DFT results

* Li3Mn2Cl8 (P2/c), temperature: 300: r²SCAN+U+rVV10 (remark: without scattering by spins) lattice thermal conductivity along the most conductive direction at 300 K (BTE, r2SCAN+U) 1.69 W m-1 K-1, r2SCAN+U BTE mean phonon thermal conductivity at 300 K neglecting phonon-isotope scattering 1.25 W m-1 K-1, lattice thermal conductivity along the a axis at 300 K from the Boltzmann transport equation with r2SCAN+U 0.72 W m-1 K-1, lattice thermal conductivity along the b axis at 300 K (BTE, r2SCAN+U) 1.69 W m-1 K-1, c-axis lattice thermal conductivity at 300 K from the Boltzmann transport equation with r2SCAN+U 1.32 W m-1 K-1
* orthorhombic ScBi3S6 (Pnnm): HSE06 hybrid DFT cell volume per atom 25.4 Å³/atom
* tetragonal Ga2AgAsSe2 (I-4m2), gap: G0W0: MPB, on r²SCAN with the gap of G0W0 from r²SCAN short-wavelength limit of anomalous group-velocity dispersion in a waveguide 2116 nm
* GaSiP (R3m): HSE06 hybrid DFT calculated Eg 1.64 eV
* rhombohedral Ga3Co6Mn6Ge (R-3m), (11-23) surface: r2SCAN meta-GGA E_surf 1.97 J/m2
* Ba3CoO5 (I4/mcm): r2SCAN meta-GGA (remark: the magnetic order is undecided) net magnetic moment μ 0.56 μB per atom
* triclinic CuCd2P2O8 (P-1): r²SCAN+U D_calc 4.84 g/cm3, E_hull (compound itself excluded from the hull) -16 meV per atom
* monoclinic cobalt pyrovanadate (P2_1/c): r2SCAN meta-GGA cell volume per atom 11.5 Å³/atom; vs experiment: volume = 11.71 Å³/atom (diffraction)
* rhombohedral Bi3AsTe6 (R3m): r2SCAN meta-GGA compression modulus 21 GPa
* orthorhombic Au7Pd3Li2 (Fmmm): r2SCAN meta-GGA formation energy per atom -0.28 eV/atom
* orthorhombic Sc3GeS2 (Immm): r2SCAN meta-GGA net magnetic moment μ 0.00 μB per atom
* GaSi2P (R3m): r2SCAN meta-GGA calculated direct gap Eg^dir 1.57 eV
* tetragonal RuUSb2 (P4/nmm): r2SCAN meta-GGA D_calc 10.56 g/cm3, E_hull (compound itself excluded from the hull) -10 meV per atom, cohesive energy Ec 4.73 eV/atom, total density of states (TDOS) at EF 0.68 per eV per atom
* tetragonal Al2Pt4PdY (I4/mmm), pair: Pd Pt: a learned potential, in random cells that it relaxed and DFT didn't chemical ordering energy from an ML potential on its own optimized structures, without DFT reoptimization 16 meV per atom
* hexagonal Ru3YB2 (P6/mmm), (21-31) surface: DFT (PBEsol) work function φ 4.14 eV
* coesite (silica): r²SCAN+rVV10 D_calc 2.94 g/cm3, E_hull (compound itself excluded from the hull) 5 meV per atom, cohesive energy Ec 6.55 eV/atom; vs experiment: density = 2270 kg/m³ (α tridymite), cohesive energy = 6.3685 eV per atom (coesite, 0 K)
* tetragonal In2AgPS2 (I-4m2): r²SCAN+rVV10 net magnetic moment μ 0.00 μB per atom
* stannite CdCu2SiTe4, (103) surface: r2SCAN meta-GGA E_surf 0.41 J/m2
* LaCu3Fe4O12 (Im-3): r2SCAN meta-GGA maximum on-site magnetic moment 3.37 Bohr magnetons, μ_0M_s 0.82 T, magnitude of the spin polarisation P at the Fermi energy 93 %, energy of the lowest non-ferromagnetic order relative to the ferromagnetic state 19 meV per magnetic atom; vs experiment: ordered moment = 4.03 μB (for Fe, 50 K, neutron powder diffraction)
* orthorhombic CdSr2P2 (Cmc2_1): r²SCAN+rVV10, quasi-harmonic to first order mean linear thermal expansion coefficient at 300 K from r2SCAN 13.3 10⁻⁶/K, average linear thermal expansion coefficient from 300 to 1000 K calculated with r2SCAN 13.8 10⁻⁶/K, mode-averaged Grüneisen parameter at 300 K calculated with the r²SCAN functional 1.31, constant-volume thermal pressure coefficient at 300 K from the r2SCAN functional 1.91 MPa/K
* orthorhombic Ta3C2 (Immm), (011) surface: r2SCAN meta-GGA work function φ 3.72 eV
* orthorhombic Rh2Si (Pnma): r2SCAN meta-GGA net magnetic moment μ 0.00 μB per atom
* tetragonal yttrium tetraboride (P4/mbm): r2SCAN meta-GGA net magnetic moment μ 0.00 μB per atom
* AsIO5 (C2/c): HSE06 hybrid DFT calculated direct gap Eg^dir 3.41 eV, D_calc 5.68 g/cm3, E_hull (compound itself excluded from the hull) 189 meV per atom
* Mg4VO5 (C2/m), temperature: 300: r²SCAN+U r2SCAN+U BTE 4ph share of heat-carrying phonon scattering at T = 300 K 6.4 %, Λ50 (r2SCAN+U phonon BTE, 300 K) 47.4 nm
* trigonal Ir2PdF9 (P321): r2SCAN meta-GGA modulus of rigidity 23 GPa, tensile modulus 58 GPa
* tetragonal PbLi2GeS4 (I-42m): AMSET without the carriers' screening of phonons (r²SCAN's bands fitted to HSE06's, with spin-orbit coupling) electron mobility at 600 K (AMSET) 10 cm² V⁻¹ s⁻¹, n-type PF_max at 600 K calculated with AMSET 4.1 μW/(cm K²), Seebeck coefficient calculated with AMSET at 600 K and an electron concentration of 10¹⁹ cm⁻³ -342 uV/K, peak dimensionless figure of merit for electron carriers at 600 K with an assumed phonon thermal conductivity κph 0.21, electron mobility μe at 600 K along the second-highest-mobility axis (AMSET) 12 cm² V⁻¹ s⁻¹, electron POP scattering rate at 600 K (undoped crystal) 402.7 per ps
* orthorhombic ZrPbO4 (Cmmm): r²SCAN+rVV10 modulus of rigidity 74 GPa, tensile modulus 196 GPa
* tetragonal HfMnSr2O6 (I4/m): HSE06 hybrid DFT calculated direct gap Eg^dir 3.50 eV, bandgap calculated with spin–orbit coupling (SOC) 3.49 eV
* high-barium disilicate: r²SCAN0 formation energy per atom -3.24 eV/atom; vs experiment: BaSi2O5 (Pnma): formation enthalpy = -609 kcal/mol, or -3.301 eV/atom (298 K)
* Hf2NbTe2 (I4/mmm): DFT (PBEsol) resistivity of a square wire of width 8 nm at 300 K 37.7 μΩ·cm
* rocksalt calcium telluride (Fm-3m): r2SCAN meta-GGA cell volume per atom 32.5 Å³/atom; vs experiment: volume = 31.93 Å³/atom (diffraction)